Simulation summary

RbKCa2P2 in #99
functional: DFT (PBEsol)
softest optical mode frequency at q = 0 (negative if unstable): 50.84 cm⁻¹
orientationally averaged electronic relative permittivity ε_r,∞: 5.604
direction-averaged n(0): 2.367

MoRu3Ge2 in #123
functional: hybrid DFT (HSE06)
incompressibility: 279 GPa

BaCd5 in #191
functional: DFT (PBEsol)
remark: without LO-TO splitting
ω_max(Γ): 155 cm⁻¹

TiCu2Pd in #123
functional: optB86b-vdW
cell volume per atom: 14 Å³ per atom

Zr2Cu2GeSiP2 in #115
functional: MN12-SX
density of states N(E) averaged over approximately E_F ± 0.2 eV: 0.079 states/eV per atom

YOs2Si2 in I4/mmm
functional: DFT (PBEsol)
density: 10.64 g/cm^3
avg. NN distance r_NN: 2.535 Å
unit-cell parameter a: 4.119 Å
c-axis length: 9.666 Å
average distance from the Y site to its 16 nearest neighbors: 3.167 Å
experiment: a = 4.135 Å (diffraction)

CsCdP in #129
functional: DFT (PBEsol)
formation energy per atom: -0.4 eV atom⁻¹

copper aluminum ditelluride in #6
functional: rVV10
cell volume per atom: 27 Å³ per atom

Ge3Si2C in #156, (10-10) in-plane biaxial strain of -1%
functional: DFT (r2SCAN)
cell volume per atom: 18 Å³ per atom

rubidium oxide in #164
functional: PBE0
remark: doubtful: it includes the strain energy of another functional's geometry
ΔE relative to Fm-3m: 24.77 meV per atom

GaAlPSb in Pmm2
functional: DFT (r2SCAN)
m_e*: 0.16 m₀

CaY3 in #187
functional: DFT (PBEsol)
resistivity–mean free path product in the basal plane: 22.88 10⁻¹⁶ Ω m²
ρλ along the c-axis: 23.47 10⁻¹⁶ Ω m²

δ′-NbN in P63/mmc, -0.75% uniaxial strain along [1-100]
functional: DFT (LDA)
cell volume per atom: 10 Å³ per atom
experiment: unstrained NbN (P63/mmc): volume = 10.55 Å³/atom (diffraction)

potassium sodium hexafluorosilicate in #149
functional: DFT (r2SCAN)
remark: without LO-TO splitting
ω_max(Γ): 717 cm⁻¹

PbCaS2 in #166
functional: DFT (r2SCAN)
formation energy per atom: -1.5 eV atom⁻¹

Fr6H2BrCl3 in #8, (100) in-plane biaxial strain of +3%
functional: SG4
orientationally averaged electronic relative permittivity ε_r,∞: 2.742
direction-averaged n(0): 1.656

V4Au3 in #191
functional: DFT (PBEsol)
C33: 298.9 GPa
C44: 83.65 GPa
frequency of the highest optical mode at Γ in the computed cell: 287.3 cm⁻¹
Poisson's ratio (Voigt–Reuss–Hill average): 0.340
polycrystalline longitudinal elastic wave velocity v_l: 4.727 km s⁻¹
v_t (polycrystal): 2.327 km s⁻¹

zinc-blende beryllium sulfide, uniaxial strain ε = +2% along [110]
functional: DFT (r2SCAN)
softest optical mode frequency at q = 0 (negative if unstable): 535.2 cm⁻¹
isotropic average of the lattice thermal conductivity tensor at 300 K: 133.5 W/m·K
directionally averaged lattice thermal conductivity at 300 K without isotope scattering: 144.2 W/m·K

Tl2SBr5Cl in #107
functional: DFT (PBEsol)
remark: doubtful: the cell and its end members may not have kept one structure
energy of mixing ΔE_mix (reference states: Tl2SCl6 and Tl2SBr6, both in space group Fm-3m): 2.051 meV per atom

In3AlSb2As2 in C2, at 0.5 GPa
functional: SevenNet-l3i5 (machine-learned potential)
cell volume per atom: 31 Å³ per atom

BaPb3F8 in Pm-3m
functional: PBE0-1/3+SOC
cell volume per atom: 18 Å³ per atom

HfCu2 in #191, (0001) in-plane biaxial strain of +2.25%, no out-of-plane cell relaxation
functional: hybrid DFT (HSE06)
softest optical mode frequency at q = 0 (negative if unstable): 108.3 cm⁻¹

CaLaPdAg in #216
functional: DFT (r2SCAN)
cell volume per atom: 25 Å³ per atom

L12 FePt3 in #221
functional: SevenNet-l3i5 (machine-learned potential)
remark: not the ground state
cell volume per atom: 15 Å³ per atom
experiment: volume = 14.42 Å³/atom (diffraction)